Computed values

MnV2O5 [Cmcm, #63] | a learned potential, on a structure that the potential relaxed and DFT didn't | equilibrium volume V0 from ML force field relaxation only (no DFT relaxation): 11.37 Å³/atom | ΔEf with both energy and relaxation from an ML potential instead of DFT: -2.395 eV/atom | ML-potential decomposition energy (negative if stable, structure relaxed by the potential and not by DFT): 33 meV per atom
RbLiO [R-3m, #166] | a learned potential, on a structure that the potential relaxed and DFT didn't | equilibrium volume V0 from ML force field relaxation only (no DFT relaxation): 17.37 Å³/atom | ΔEf with both energy and relaxation from an ML potential instead of DFT: -1.409 eV/atom | ML-potential decomposition energy (negative if stable, structure relaxed by the potential and not by DFT): 193 meV per atom [experiment: RbLiO (Pnma): volume 17.11 Å³/atom (diffraction)]
Li4Cu7Si5 [P-43m, #215] | a learned potential, on a structure that the potential relaxed and DFT didn't | equilibrium volume V0 from ML force field relaxation only (no DFT relaxation): 12.03 Å³/atom | ΔEf with both energy and relaxation from an ML potential instead of DFT: -0.107 eV/atom | ML-potential decomposition energy (negative if stable, structure relaxed by the potential and not by DFT): 73 meV per atom
SrFeSn2O6 [P6_3/mcm, #193] | a learned potential, on a structure that the potential relaxed and DFT didn't | equilibrium volume V0 from ML force field relaxation only (no DFT relaxation): 14.61 Å³/atom | ΔEf with both energy and relaxation from an ML potential instead of DFT: -2.125 eV/atom | ML-potential decomposition energy (negative if stable, structure relaxed by the potential and not by DFT): 77 meV per atom
Ni3SiO5 [P-31m, #162] | a learned potential, on a structure that the potential relaxed and DFT didn't | equilibrium volume V0 from ML force field relaxation only (no DFT relaxation): 11.67 Å³/atom | ΔEf with both energy and relaxation from an ML potential instead of DFT: -1.744 eV/atom | ML-potential decomposition energy (negative if stable, structure relaxed by the potential and not by DFT): 168 meV per atom
Y4Si4As [Pmmm, #47] | a learned potential, on a structure that the potential relaxed and DFT didn't | equilibrium volume V0 from ML force field relaxation only (no DFT relaxation): 21.17 Å³/atom | ΔEf with both energy and relaxation from an ML potential instead of DFT: -0.952 eV/atom | ML-potential decomposition energy (negative if stable, structure relaxed by the potential and not by DFT): 61 meV per atom
ZrNiCu4 [F-43m, #216] | a learned potential, on a structure that the potential relaxed and DFT didn't | equilibrium volume V0 from ML force field relaxation only (no DFT relaxation): 13.06 Å³/atom | ΔEf with both energy and relaxation from an ML potential instead of DFT: -0.144 eV/atom | ML-potential decomposition energy (negative if stable, structure relaxed by the potential and not by DFT): 35 meV per atom
Cs3Ru8P9 [P-3m1, #164] | a learned potential, on a structure that the potential relaxed and DFT didn't | equilibrium volume V0 from ML force field relaxation only (no DFT relaxation): 20.21 Å³/atom | ΔEf with both energy and relaxation from an ML potential instead of DFT: -0.286 eV/atom | ML-potential decomposition energy (negative if stable, structure relaxed by the potential and not by DFT): 334 meV per atom
LaMgAs2 [P4/nmm, #129] | a learned potential, on a structure that the potential relaxed and DFT didn't | equilibrium volume V0 from ML force field relaxation only (no DFT relaxation): 23.07 Å³/atom | ΔEf with both energy and relaxation from an ML potential instead of DFT: -1.062 eV/atom | ML-potential decomposition energy (negative if stable, structure relaxed by the potential and not by DFT): 153 meV per atom
MgMnRh2 [Fm-3m, #225] | a learned potential, on a structure that the potential relaxed and DFT didn't | equilibrium volume V0 from ML force field relaxation only (no DFT relaxation): 14.12 Å³/atom | ΔEf with both energy and relaxation from an ML potential instead of DFT: -0.396 eV/atom | ML-potential decomposition energy (negative if stable, structure relaxed by the potential and not by DFT): 18 meV per atom
MgRu2Sb [Fm-3m, #225] | a learned potential, on a structure that the potential relaxed and DFT didn't | equilibrium volume V0 from ML force field relaxation only (no DFT relaxation): 15.11 Å³/atom | ΔEf with both energy and relaxation from an ML potential instead of DFT: -0.263 eV/atom | ML-potential decomposition energy (negative if stable, structure relaxed by the potential and not by DFT): 13 meV per atom
Cu4SiSbP7 [P-1, #2] | a learned potential, on a structure that the potential relaxed and DFT didn't | equilibrium volume V0 from ML force field relaxation only (no DFT relaxation): 17.23 Å³/atom | ΔEf with both energy and relaxation from an ML potential instead of DFT: -0.094 eV/atom | ML-potential decomposition energy (negative if stable, structure relaxed by the potential and not by DFT): 66 meV per atom
SbBO4 [Pmn2_1, #31] | a learned potential, on a structure that the potential relaxed and DFT didn't | equilibrium volume V0 from ML force field relaxation only (no DFT relaxation): 9.08 Å³/atom | ΔEf with both energy and relaxation from an ML potential instead of DFT: -1.865 eV/atom | ML-potential decomposition energy (negative if stable, structure relaxed by the potential and not by DFT): 137 meV per atom
LiIO4 [P2/c] | a learned potential, on a structure that the potential relaxed and DFT didn't | equilibrium volume V0 from ML force field relaxation only (no DFT relaxation): 10.84 Å³/atom | ΔEf with both energy and relaxation from an ML potential instead of DFT: -0.780 eV/atom | ML-potential decomposition energy (negative if stable, structure relaxed by the potential and not by DFT): 116 meV per atom [experiment: LiIO4 (P21/c): volume 14.40 Å³/atom (diffraction)]
Cs2PdI2Cl3 [I4/mmm, #139] | a learned potential, on a structure that the potential relaxed and DFT didn't | equilibrium volume V0 from ML force field relaxation only (no DFT relaxation): 36.15 Å³/atom | ΔEf with both energy and relaxation from an ML potential instead of DFT: -1.286 eV/atom | ML-potential decomposition energy (negative if stable, structure relaxed by the potential and not by DFT): 64 meV per atom
Ba5Tm3TaO12 [P1] | a learned potential, on a structure that the potential relaxed and DFT didn't | equilibrium volume V0 from ML force field relaxation only (no DFT relaxation): 17.67 Å³/atom | ΔEf with both energy and relaxation from an ML potential instead of DFT: -3.318 eV/atom | ML-potential decomposition energy (negative if stable, structure relaxed by the potential and not by DFT): 157 meV per atom
Cs2Co2O5 [P21] | a learned potential, on a structure that the potential relaxed and DFT didn't | equilibrium volume V0 from ML force field relaxation only (no DFT relaxation): 19.97 Å³/atom | ΔEf with both energy and relaxation from an ML potential instead of DFT: -1.231 eV/atom | ML-potential decomposition energy (negative if stable, structure relaxed by the potential and not by DFT): 158 meV per atom
zinc cobaltite (ZnCo2O4) [P2/m, #10] | a learned potential, on a structure that the potential relaxed and DFT didn't | equilibrium volume V0 from ML force field relaxation only (no DFT relaxation): 9.38 Å³/atom | ΔEf with both energy and relaxation from an ML potential instead of DFT: -1.371 eV/atom | ML-potential decomposition energy (negative if stable, structure relaxed by the potential and not by DFT): 183 meV per atom
LiCuAuSi [F-43m, #216] | a learned potential, on a structure that the potential relaxed and DFT didn't | equilibrium volume V0 from ML force field relaxation only (no DFT relaxation): 13.17 Å³/atom | ΔEf with both energy and relaxation from an ML potential instead of DFT: -0.218 eV/atom | ML-potential decomposition energy (negative if stable, structure relaxed by the potential and not by DFT): 41 meV per atom
MgTcGe2 [Cmcm, #63] | a learned potential, on a structure that the potential relaxed and DFT didn't | equilibrium volume V0 from ML force field relaxation only (no DFT relaxation): 16.34 Å³/atom | ΔEf with both energy and relaxation from an ML potential instead of DFT: -0.202 eV/atom | ML-potential decomposition energy (negative if stable, structure relaxed by the potential and not by DFT): 93 meV per atom
Zn2PNH2 [Cm, #8] | a learned potential, on a structure that the potential relaxed and DFT didn't | equilibrium volume V0 from ML force field relaxation only (no DFT relaxation): 12.90 Å³/atom | ΔEf with both energy and relaxation from an ML potential instead of DFT: -0.227 eV/atom | ML-potential decomposition energy (negative if stable, structure relaxed by the potential and not by DFT): 61 meV per atom
Na4V11O19 [P-6m2, #187] | a learned potential, on a structure that the potential relaxed and DFT didn't | equilibrium volume V0 from ML force field relaxation only (no DFT relaxation): 10.82 Å³/atom | ΔEf with both energy and relaxation from an ML potential instead of DFT: -2.423 eV/atom | ML-potential decomposition energy (negative if stable, structure relaxed by the potential and not by DFT): 50 meV per atom
HfBrCl [Pnma, #62] | a learned potential, on a structure that the potential relaxed and DFT didn't | equilibrium volume V0 from ML force field relaxation only (no DFT relaxation): 23.62 Å³/atom | ΔEf with both energy and relaxation from an ML potential instead of DFT: -1.553 eV/atom | ML-potential decomposition energy (negative if stable, structure relaxed by the potential and not by DFT): 62 meV per atom
SrSb [R3m, #160] | a learned potential, on a structure that the potential relaxed and DFT didn't | equilibrium volume V0 from ML force field relaxation only (no DFT relaxation): 37.20 Å³/atom | ΔEf with both energy and relaxation from an ML potential instead of DFT: -0.995 eV/atom | ML-potential decomposition energy (negative if stable, structure relaxed by the potential and not by DFT): 125 meV per atom
Be4GeO6 [C222, #21] | a learned potential, on a structure that the potential relaxed and DFT didn't | equilibrium volume V0 from ML force field relaxation only (no DFT relaxation): 8.08 Å³/atom | ΔEf with both energy and relaxation from an ML potential instead of DFT: -2.755 eV/atom | ML-potential decomposition energy (negative if stable, structure relaxed by the potential and not by DFT): 88 meV per atom
TmVTeO6 [P-42_1m, #113] | a learned potential, on a structure that the potential relaxed and DFT didn't | equilibrium volume V0 from ML force field relaxation only (no DFT relaxation): 12.99 Å³/atom | ΔEf with both energy and relaxation from an ML potential instead of DFT: -2.448 eV/atom | ML-potential decomposition energy (negative if stable, structure relaxed by the potential and not by DFT): 62 meV per atom
TlV2O2F5 [I4/mmm, #139] | a learned potential, on a structure that the potential relaxed and DFT didn't | equilibrium volume V0 from ML force field relaxation only (no DFT relaxation): 13.11 Å³/atom | ΔEf with both energy and relaxation from an ML potential instead of DFT: -2.620 eV/atom | ML-potential decomposition energy (negative if stable, structure relaxed by the potential and not by DFT): 50 meV per atom
Ba2Fe5BO11 [P3, #143] | a learned potential, on a structure that the potential relaxed and DFT didn't | equilibrium volume V0 from ML force field relaxation only (no DFT relaxation): 12.97 Å³/atom | ΔEf with both energy and relaxation from an ML potential instead of DFT: -2.239 eV/atom | ML-potential decomposition energy (negative if stable, structure relaxed by the potential and not by DFT): 10 meV per atom
Zr2RhZn [Fm-3m] | a learned potential, on a structure that the potential relaxed and DFT didn't | equilibrium volume V0 from ML force field relaxation only (no DFT relaxation): 17.92 Å³/atom | ΔEf with both energy and relaxation from an ML potential instead of DFT: -0.460 eV/atom | ML-potential decomposition energy (negative if stable, structure relaxed by the potential and not by DFT): 106 meV per atom
CsCu2H3 [C2, #5] | a learned potential, on a structure that the potential relaxed and DFT didn't | equilibrium volume V0 from ML force field relaxation only (no DFT relaxation): 16.39 Å³/atom | ΔEf with both energy and relaxation from an ML potential instead of DFT: 0.004 eV/atom | ML-potential decomposition energy (negative if stable, structure relaxed by the potential and not by DFT): 99 meV per atom
Mn7O12 [P2/c, #13] | a learned potential, on a structure that the potential relaxed and DFT didn't | equilibrium volume V0 from ML force field relaxation only (no DFT relaxation): 10.74 Å³/atom | ΔEf with both energy and relaxation from an ML potential instead of DFT: -1.850 eV/atom | ML-potential decomposition energy (negative if stable, structure relaxed by the potential and not by DFT): 94 meV per atom
NaRhGeO4 [P-6, #174] | a learned potential, on a structure that the potential relaxed and DFT didn't | equilibrium volume V0 from ML force field relaxation only (no DFT relaxation): 9.91 Å³/atom | ΔEf with both energy and relaxation from an ML potential instead of DFT: -1.631 eV/atom | ML-potential decomposition energy (negative if stable, structure relaxed by the potential and not by DFT): 24 meV per atom